Computed values

r2SCAN predicts that orthorhombic NiRhIrHf [Pmmm] has a lattice constant a of 3.757 Å, a lattice parameter b of 3.904 Å, a c lattice constant of 3.930 Å, a calculated density of 15.33 g/cm3 and an average nearest-neighbour interatomic distance of 2.709 Å.

r2SCAN predicts that tetragonal ZnHg2Be2S5 [I-4m2] (-3.6% uniaxial deformation along [110]) has a lattice constant a of 3.688 Å, a c lattice constant of 28.52 Å, a calculated density of 5.530 g/cm3, an average nearest-neighbour interatomic distance of 2.276 Å, a shortest Hg–neighbor distance in the first coordination shell of 2.536 Å and a largest Hg–ligand distance in the first coordination shell of 2.538 Å.

r2SCAN gives monoclinic Sc2SSe2 [C2/m] a lattice constant a of 6.522 Å, a lattice parameter b of 11.45 Å, a c lattice constant of 6.486 Å, a calculated density of 4.018 g/cm3, an average nearest-neighbour interatomic distance of 2.618 Å and a conventional-cell β of 107.2 deg.

r2SCAN+D3(BJ) gives β-AuSe [C2/m] (+0.5% uniaxial deformation along [001]) a lattice constant a of 8.324 Å, a lattice parameter b of 3.683 Å, a c lattice constant of 6.386 Å, a calculated density of 9.729 g/cm3, an average nearest-neighbour interatomic distance of 2.446 Å and a shortest Se–neighbor distance in the first coordination shell of 2.429 Å. Experimentally, AuSe (C2/m) has a = 8.355, b = 3.663, c = 6.262 Å (X-ray diffraction, on the paper's own axes).

r2SCAN gives trigonal RhNaK2H6 [P-3m1] a lattice constant a of 5.821 Å, a c lattice constant of 5.624 Å, a calculated density of 2.115 g/cm3, an average nearest-neighbour interatomic distance of 1.942 Å and an average nearest-neighbor distance around K (CN = 9) of 2.855 Å.

PBEsol predicts that rhombohedral ordered GeS0.2Se0.4Te0.4 [R3m] has a lattice constant a of 3.992 Å, a c lattice constant of 49.95 Å, a calculated density of 5.840 g/cm3 and an average nearest-neighbour interatomic distance of 2.714 Å.

r2SCAN predicts that tetragonal Sn2Co [I4/mcm] has a lattice constant a of 6.312 Å, a c lattice constant of 5.425 Å, a calculated density of 9.106 g/cm3, an average nearest-neighbour interatomic distance of 2.714 Å, a shortest Co–neighbor distance in the first coordination shell of 2.712 Å and a largest Co–ligand distance in the first coordination shell of 2.715 Å. Experiment gives Sn2Co (I4/mcm) a = 6.362 Å (295 K, X-ray diffraction).

r2SCAN predicts that rhombohedral NiCo2Ge2 [R3m] (+1.6% uniaxial deformation along [11-20]) has a lattice constant a of 3.869 Å, a c lattice constant of 13.50 Å, a calculated density of 9.055 g/cm3, an average nearest-neighbour interatomic distance of 2.346 Å, a shortest Ni–neighbor distance in the first coordination shell of 2.354 Å and a largest Ni–ligand distance in the first coordination shell of 3.011 Å.

r2SCAN gives KLuO2 [P63/mmc] a lattice constant a of 3.367 Å, a c lattice constant of 12.38 Å, a calculated density of 6.723 g/cm3 and an average nearest-neighbour interatomic distance of 2.380 Å.

r2SCAN predicts that post-perovskite MgGeO3 [Cmcm] (+0.5% isotropic strain within the (100) plane) has a lattice constant a of 2.806 Å, a lattice parameter b of 9.388 Å, a c lattice constant of 6.965 Å, a calculated density of 5.245 g/cm3, an average nearest-neighbour interatomic distance of 1.933 Å and a shortest O–neighbor distance in the first coordination shell of 1.908 Å. When unstrained MgGeO3 (ilmenite, R-3) is measured, the density is 4.97 g/cm³.

r2SCAN gives orthorhombic ordered In0.8Ga0.2As [Imm2] a lattice constant a of 4.255 Å, a lattice parameter b of 21.30 Å, a c lattice constant of 6.019 Å, a calculated density of 5.502 g/cm3 and an average nearest-neighbour interatomic distance of 2.569 Å.

r2SCAN gives tetragonal Ni2B [I4/mcm] (+2% isotropic strain within the (001) plane) a lattice constant a of 5.026 Å, a c lattice constant of 4.138 Å, a calculated density of 8.146 g/cm3, an average nearest-neighbour interatomic distance of 2.115 Å, a shortest B–neighbor distance in the first coordination shell of 2.069 Å and a largest B–ligand distance in the first coordination shell of 2.138 Å. When unstrained Ni2B (CuAl2 type, I4/mcm) is measured, the density is 7.9 g/cm³. When unstrained Ni2B (I4/mcm) is measured, a = 4.991, c = 4.247 Å (diffraction).

r2SCAN predicts that monoclinic Sn5GeSi3C [Cm] has a lattice constant a of 21.48 Å, a lattice parameter b of 4.124 Å, a c lattice constant of 5.841 Å, a calculated density of 5.082 g/cm3, an average nearest-neighbour interatomic distance of 2.399 Å and a conventional-cell β of 105.6 deg.

PBEsol predicts that CePdSb [P63/mmc] has a lattice constant a of 4.555 Å, a c lattice constant of 7.778 Å, a calculated density of 8.752 g/cm3 and an average nearest-neighbour interatomic distance of 2.843 Å.

r2SCAN predicts that tetragonal AlNi6Zr [P4/mmm] (+3% isotropic strain within the (110) plane) has a lattice constant a of 3.680 Å, a c lattice constant of 7.285 Å, a calculated density of 7.927 g/cm3, an average nearest-neighbour interatomic distance of 2.517 Å, a shortest Ni–neighbor distance in the first coordination shell of 2.511 Å and a largest Ni–ligand distance in the first coordination shell of 2.669 Å.

r2SCAN gives trigonal Ba3P2O2Se6 [P-3m1] (+0.75% isotropic strain within the (0001) plane) a lattice constant a of 7.330 Å, a c lattice constant of 7.954 Å, a calculated density of 4.395 g/cm3, an average nearest-neighbour interatomic distance of 2.138 Å, a shortest O–neighbor distance in the first coordination shell of 1.514 Å and a largest O–ligand distance in the first coordination shell of 1.514 Å.